Cs2RbAgF6 (space group Fm-3m) / r2SCAN (remark: doubtful: the average over energy may be far from the value at the Fermi level itself, and can even change the other way) / density of states within about 0.4 eV of the Fermi level 0.545 states/eV per atom
GeSb2Te4 (GST124) (space group R-3m), substitutional Ga impurity at the Ge site, substituted fraction x = 1/4 / PET-MAD-S 1.6 (machine-learned potential) / substitution energy -0.57 eV
MoPt2-type VPt2, (001) surface plane, 16.8 Å slab / rev-vdW-DF2 / surface energy 2.65 J/m2
Zn2NCl (space group P3m1) / PBE+D3(BJ) / lattice constant a 3.439 Å / lattice constant c 6.445 Å / density 4.533 g/cm³ / mean distance to the nearest neighbour 2.051 Å / mean spacing of the layers 6.445 Å
YSc2AlN4 (space group P2/m), neutral Sc-site vacancy (site 2 of 2), calculated in a cell of 32 atoms / PBE (remark: doubtful: the moment doesn't fit the electron count, so bands are partly filled on this k-mesh) / net spin moment of the cell 1.174 μB / largest spin moment on one atom 0.245 μB
CoNi2Fe3 (space group P3m1) / LDA / density of states within about 0.4 eV of the Fermi level 0.991 states/eV per atom / spin polarisation near the Fermi level -40.56 % / largest spin moment on one atom 2.526 μB
SrCd2Sb2 (space group C2/m) / PBEsol / density of states within about 0.4 eV of the Fermi level 0.047 states/eV per atom
Ta3Al5 (space group P4/mmm), neutral Ta vacancy (site 1 of 3), 32-atom cell / LDA / density of states within about 0.4 eV of the Fermi level 0.525 states/eV per atom
CuSiO3 (copper metasilicate) (space group Pmma), sheet, 2L / LDA (remark: not the ground state) / magnetic moment 0.00 μB/atom
W4Se5Te3 (space group P3m1), substitutional Bi impurity at the Se site (site 3 of 5), substituted fraction x = 1/15 / PBE+D3(BJ) / lattice constant a 3.364 Å / lattice constant c 26.41 Å / mean distance from the doped site to its 3 nearest neighbours 2.855 Å / change in volume per atom 1.093 %
PtS2 (space group P-3m1), sheet, 4 layers / LDA / calculated smallest direct gap 0.920 eV
rutile vanadium dioxide (space group P4_2/mnm), (001) surface plane, 5.6 Å slab / LDA / magnetic moment 0.33 μB/atom
wurtzite ZnS (space group P63mc), (10-10) surface, 10.0 Å film / PBE / calculated band gap 2.23 eV [experiment: bulk ZnS (2H, P63mc): band gap = 3.91 eV (2 K, gap at Gamma)]
NiAl3 (nickel trialuminide) (space group R-3m) / PBE / formation energy -0.24 eV/atom [experiment: NiAl3 (ε, Pnma): formation enthalpy = -152 kJ/mol, or -0.394 eV/atom (298 K)]
VTaC2 (space group P4/mmm) / PET-OMAD-S (machine-learned potential) / bulk modulus 298 GPa
MnS2 (manganese disulfide) (space group Pa-3), (001) surface plane, 11.0 Å slab / PBE / work function 4.88 eV
Ruddlesden-Popper Ba2PbO4 (space group I4/mmm), (001) surface, 13.4 Å film / PBE / electron affinity 2.59 eV
SiS2, sheet / r2SCAN / ionization potential 6.86 eV
TaW (space group Cmmm), (100) surface plane, 11.3 Å slab / PBE / mean distance to the nearest neighbour 2.720 Å / distance between the film's outermost nuclei 9.582 Å / shortest distance between two atoms 2.647 Å
ScTaPb3Ge (space group C2) / PBE / density of states within about 0.4 eV of the Fermi level 0.554 states/eV per atom
CdAlGaTe4 (space group I-4) / PBEsol / transverse speed of sound in a polycrystal 1.789 km/s / elastic Debye temperature 187.4 K
WMoSeTe3 (space group P21/m) / r²SCAN+rVV10 / lattice constant a 6.031 Å / lattice constant b 3.487 Å / lattice constant c 14.07 Å / density 8.322 g/cm³ / mean distance to the nearest neighbour 2.630 Å / β of the conventional cell 90.78 °
AuIn4 (space group C2/m), (100) surface plane, 9.1 Å slab / rSCAN / density of states within about 0.2 eV of the Fermi level 0.294 states/eV per atom
HfMoSi (space group Pnma) / PBE (remark: doubtful: it includes the strain energy of another functional's geometry) / formation energy -0.71 eV/atom
FeCo2 (space group P-3m1) / SevenNet-0 (machine-learned potential) (remark: doubtful: it relaxed to a cell whose proportions differ from the given one's by over 8%) / volume 10.8 Å³/atom
hcp technetium (space group P6_3/mmc), (0001) surface plane, 4.4 Å slab / revPBE / density of states within about 0.2 eV of the Fermi level 1.109 states/eV per atom
SnPtS2Se2 (space group P2/m), sheet, 1 monolayer / HSE06@PBE / ionization potential 6.55 eV
Ga3TeSe2, sheet / LDA / ionization potential 5.68 eV
orthorhombic germanium selenide / PBE0@PBE / calculated smallest direct gap 2.135 eV [experiment: smallest direct gap = 1.15 eV (single crystal, room-temperature absorption)]
Al6P5N (space group P31m) / PBE (remark: doubtful) / electron effective mass 0.39 m_e
Nb2W2Se5Te3 (space group P3m1), neutral Te vacancy (site 3 of 3), 36-atom cell, from the pure elements / rev-vdW-DF2 / formation energy 2.79 eV
TiNbSi4 (space group Amm2), (010) surface, 3.5 Å film / r2SCAN / density of states within about 0.2 eV of the Fermi level 0.730 states/eV per atom